Calculated properties

1. delafossite copper indium oxide, -1.6% (11$\bar{2}$0) biaxial strain: PBEsol+D3 (remark: without LO-TO splitting) top optical phonon 692 cm-1; vs experiment: unstrained CuInO2 (3-layer polytype, R-3m): highest zone-centre phonon = 678 cm⁻¹ (powder, Raman)
2. InB$_7$N$_6$P$_2$ (space group Cm, monoclinic): PBE+D3(BJ) energy of formation -0.3 eV/atom
3. Gd-Co-Ni compound GdCoNi4 (space group Cmmm): DFT (PBEsol) lattice constant a 4.883 Å, lattice constant b 8.274 Å, lattice constant c 3.906 Å, density 9.491 g/cm³, mean distance to the nearest neighbour 2.450 Å, shortest distance from Gd to its first shell of neighbours 2.787 Å
4. Na$_2$PdC$_2$ (space group P$\bar{3}$m1, trigonal): r2SCAN meta-GGA volume 18 Å³/atom